Calculated properties

[HSE] AgGaSe2 (Pna21): calculated bandgap = 1.51 eV [measured: AgGaSe2 (Pna21): band gap = 1.83 eV (nanostructure, UV-vis absorption edge extrapolation)]
[r²SCAN] orthorhombic K8Au4P2BiSb (#44) (remark: doubtful): directional harmonic mean hole mass ⟨1/m_h*⟩⁻¹ = 1.226 m₀
[r²SCAN] (10-11)-oriented hexagonal YCr6Ge6 surface (#191), 3.9 Å thick film: vacuum work function = 4.71 eV
[r²SCAN] tetragonal TiV2N (#129), Zr_Ti, sublattice concentration 1/8: electronic density of states near the Fermi level (within about 0.4 eV) = 0.768 states/eV per atom
[HSE] orthorhombic La3Ni3Ge2 (#63) (remark: doubtful: it includes the strain energy of another functional's geometry): formation energy from the elements = -0.60 eV per atom
[HSE] rhombohedral LaBi2AlO6 (#146), neutral La_Bi (site 1 of 2), 30-atom supercell, referenced to the pure elements (remark: doubtful: it includes the strain energy of another functional's geometry): energy of formation = -5.81 eV
[PBE0] monoclinic Ba5Se2S2Te (#8) (remark: doubtful: it includes the strain energy of another functional's geometry): energy of mixing ΔE_mix (reference states: Ba5Se4Te and Ba5S4Te, both in space group I4/m) = 3.558 meV/atom
[N12-SX] (10-11)-oriented rhombohedral Rb2HfCl6 surface (#148), 11.6 Å thick film (remark: doubtful: it includes the strain energy of another functional's geometry): specific surface energy = 0.06 J m⁻²
[HSEsol] monoclinic CaGe2O5, Mg_Ge (4-fold site), Mg doping level: 12.5% (remark: doubtful): calculated largest eigenvalue gap in the neighborhood of the Fermi level = 2.267 eV
[BEEF-vdW] monoclinic Au3Cu2 (#12): electronic density of states near the Fermi level (within about 0.2 eV) = 0.276 states/eV per atom
[SCAN+rVV10] PdSnS (P213), (001) surface, 6.1 Å film: EA = 4.54 eV
[HSE03] (110)-oriented tetragonal In3Te surface (#123), 5.6 Å thick film: electronic density of states near the Fermi level (within about 0.2 eV) = 0.467 states/eV per atom